Within PBEsol, MgCo₃O₄ in P2/m, no. 10 (-1.2% uniaxial strain along [010]) is found to have a density of states within about 0.4 eV of the Fermi level of 0.705 states/eV per atom, a largest spin moment on one atom of 2.350 μB, an energy relative to the unstrained cell of 0.760 meV/atom and a uniaxial stress, positive in tension of -2.501 GPa.
Within PBE+U, Rb₂MnFeF₈ in P2₁/c, no. 14 is found to have a net moment of 0.1 μB per atom.
Within PBEsol, In₇AlSb₇As in Pm, no. 6 is found to have a volume of 33 Å³ per atom.
Within HSE06, InS in C2/m, no. 12 (+1% biaxial strain in the (010) plane) is found to have a calculated band gap of 1.3 eV. When unstrained InS (orthorhombic, Pnnm) is measured, the band gap is 1.9 eV.
alpha-MnS in Fm-3m was studied in PBEsol (remark: not the ground state; without LO-TO splitting), where its top optical phonon equals 263 cm⁻¹. In experiments on MnS (Fm-3m), the highest zone-centre phonon is 185 cm⁻¹ (rock salt, infrared reflectance).
Within PET-OMAD-S (machine-learned potential), 3R-CuInO₂ (+1.5% biaxial strain in the (0001) plane) (remark: without LO-TO splitting) is found to have a top optical phonon of 646 cm⁻¹. Experiment gives unstrained CuInO2 (3-layer polytype, R-3m) a highest zone-centre phonon of 678 cm⁻¹ (powder, Raman).
Ga₂AlAs₃ in I-4m2, no. 119 was studied in LDA, where its elastic constant C33 equals 112.9 GPa, its elastic constant C44 equals 55.10 GPa, its Poisson's ratio (Hill average) equals 0.253, its Vickers hardness (empirical estimate) equals 6.529 GPa, its longitudinal speed of sound in a polycrystal equals 5.218 km/s and its transverse speed of sound in a polycrystal equals 3.000 km/s.
BaAl₂ZrO₆ in P4/mmm, no. 123 was studied in r²SCAN (remark: doubtful: it includes the strain energy of another functional's geometry), where its energy of formation equals -3.2 eV per atom.
Ga₃As₂Sb in Imm2, no. 44 was studied in PBE (remark: doubtful), where its elastic Debye temperature equals 292.3 K.
Within PBE, alpha-GaN (+1.5% biaxial strain in the (0001) plane) is found to have a lowest optical phonon at the zone centre (negative if imaginary) of 137.9 cm⁻¹, a mean electronic relative permittivity of 6.167 and a long-wavelength refractive index (mean over directions) of 2.483. Experiment gives unstrained GaN (P63mc) an electronic permittivity of 5.35. Experiment gives unstrained GaN (wurtzite, P63mc) a refractive index of 2.29 (at 1240 nm).
LiAu2H6 in P321 was studied in r²SCAN (remark: doubtful: it includes the strain energy of another functional's geometry), where its energy of formation equals 0.1 eV per atom.
Zn₃In₂GeO₈ in Cm, no. 8 was studied in PBEsol, where its density equals 6.296 g/cm³, its mean distance to the nearest neighbour equals 1.953 Å, its lattice constant a equals 17.21 Å, its lattice constant b equals 3.320 Å, its lattice constant c equals 5.817 Å and its β of the conventional cell equals 96.34 °.
Within PET-OMAD-S (machine-learned potential), In2Al2Sb3As in R3m is found to have an elastic constant C44 of 20.54 GPa.
Within PET-OMat-S (machine-learned potential), Zr₂MoHfSi₄ in Pm, no. 6 is found to have a lowest optical phonon at the zone centre (negative if imaginary) of 126.5 cm⁻¹.
ordered AlAs₀.₅Sb₀.₅ in R3m, no. 160 was studied in LDA, where its mean electron mass equals 0.11 electron masses.
Within revPBE, vacancy-ordered double perovskite Cs₂SnI₆ is found to have a bulk modulus of 4 GPa.
Within PET-OMat-S (machine-learned potential), CaPd₂As₂ in I4/mmm, no. 139 (-4.5% biaxial strain in the (001) plane) (remark: without LO-TO splitting) is found to have a top optical phonon of 217 cm⁻¹.
Within LDA+U, Li2TaSbO6 in R-3 is found to have a calculated smallest direct gap of 3.230 eV.
Within PBEsol, ZrGe₂N₄ in R3m, no. 160 is found to have a volume of 11 Å³ per atom.
Within LDA, HgH₂ in P4₂/mnm, no. 136 is found to have an elastic constant C33 of 41.36 GPa, an elastic constant C44 of 10.60 GPa and a Poisson's ratio (Hill average) of 0.328.
Within PBE, PtCoO2 in R-3m (-2.25% biaxial strain in the (0001) plane, other dimensions held) is found to have a mean Fermi velocity of 5.680 10⁵ m/s and a mean in-plane stress, positive in tension of -12.38 GPa.
Within PBEsol, Fe3CoPtNi in P4mm (+1% biaxial strain in the (001) plane, other dimensions held) is found to have a mean distance to the nearest neighbour of 2.488 Å, a shortest distance from Ni to its first shell of neighbours of 2.479 Å and a longest distance from Ni to its first shell of neighbours of 2.667 Å.
Within PBEsol, LaNi3 in R-3m (+1% biaxial strain in the (0001) plane) is found to have a strain normal to the (0001) plane of -0.877 %.
MoVS₄ in P-6m2, no. 187 was studied in rev-vdW-DF2, where its volume equals 17 Å³ per atom.